{"formula": "CuPdO2", "sg": "Pmmm", "xc": "r²SCAN", "maximum on-site magnetic moment [μ_B]": 0.51, "magnetisation μ0M [T]": 0.00, "absolute spin polarisation at the Fermi level [%]": 0.00, "energy advantage of parallel spin alignment over the best alternative arrangement [meV per magnetic atom]": -32}
{"formula": "Cu2PdO4", "sg": "Imma, no. 74", "xc": "r2SCAN+U", "remark": "the magnetic order is undecided", "maximum on-site magnetic moment [μ_B]": 0.72, "magnetisation μ0M [T]": 0.31, "energy advantage of parallel spin alignment over the best alternative arrangement [meV per magnetic atom]": 0.0}
{"formula": "tetragonal MnFeAs", "sg": "P4/nmm", "xc": "r²SCAN", "remark": "the magnetic order is undecided", "maximum on-site magnetic moment [μ_B]": 3.85, "magnetisation μ0M [T]": 0.74, "absolute spin polarisation at the Fermi level [%]": 54, "energy advantage of parallel spin alignment over the best alternative arrangement [meV per magnetic atom]": -117, "experiment": "ordered moment = 3.6 μB (Cu2Sb type, for Mn, M(II) site, mainly Mn)"}
{"formula": "La3Ni2O7 (LNO327)", "sg": "P2_1/m, no. 11", "xc": "r2SCAN+U", "maximum on-site magnetic moment [μ_B]": 1.52, "magnetisation μ0M [T]": 0.00, "energy advantage of parallel spin alignment over the best alternative arrangement [meV per magnetic atom]": -11.4, "experiment": "La3Ni2O7 (Cmcm): ordered moment = 0.66 μB (powder, for Ni, 4 K, muon spin rotation)"}
{"formula": "PbVO3", "sg": "Pnma, no. 62", "xc": "r2SCAN+U", "maximum on-site magnetic moment [μ_B]": 0.73, "magnetisation μ0M [T]": 0.14, "energy advantage of parallel spin alignment over the best alternative arrangement [meV per magnetic atom]": 1}
{"formula": "KNaGdScS4", "sg": "P2/m", "xc": "r²SCAN", "remark": "the magnetic order is undecided", "maximum on-site magnetic moment [μ_B]": 6.96, "magnetisation μ0M [T]": 0.44, "energy advantage of parallel spin alignment over the best alternative arrangement [meV per magnetic atom]": -1}
{"formula": "inverse trirutile V2WO6", "xc": "r2SCAN+U", "maximum on-site magnetic moment [μ_B]": 1.51, "magnetisation μ0M [T]": 0.00, "energy advantage of parallel spin alignment over the best alternative arrangement [meV per magnetic atom]": -20, "experiment": "ordered moment = 0.9 μB (for V, neutron powder diffraction)"}
{"formula": "O3-NaVS2", "sg": "R-3m", "xc": "r2SCAN+rVV10", "remark": "the magnetic order is undecided", "maximum on-site magnetic moment [μ_B]": 1.78, "magnetisation μ0M [T]": 0.33, "energy advantage of parallel spin alignment over the best alternative arrangement [meV per magnetic atom]": 1}
{"formula": "MgNiO2", "sg": "R-3m, no. 166", "xc": "r2SCAN+U", "maximum on-site magnetic moment [μ_B]": 1.69, "magnetisation μ0M [T]": 0.00, "energy advantage of parallel spin alignment over the best alternative arrangement [meV per magnetic atom]": -3}
{"formula": "Mn2SnTe4", "sg": "Pnma", "xc": "r2SCAN+rVV10", "maximum on-site magnetic moment [μ_B]": 4.42, "magnetisation μ0M [T]": 0.00, "energy advantage of parallel spin alignment over the best alternative arrangement [meV per magnetic atom]": -54}
{"formula": "CrO(OH)", "sg": "Pmn21", "xc": "r2SCAN+U", "maximum on-site magnetic moment [μ_B]": 2.41, "magnetisation μ0M [T]": 0.00, "energy advantage of parallel spin alignment over the best alternative arrangement [meV per magnetic atom]": -2.8}
{"formula": "FeCoBeAl", "sg": "P4mm, no. 99", "xc": "r²SCAN", "maximum on-site magnetic moment [μ_B]": 2.54, "magnetisation μ0M [T]": 0.66, "absolute spin polarisation at the Fermi level [%]": 31, "energy advantage of parallel spin alignment over the best alternative arrangement [meV per magnetic atom]": 34.3}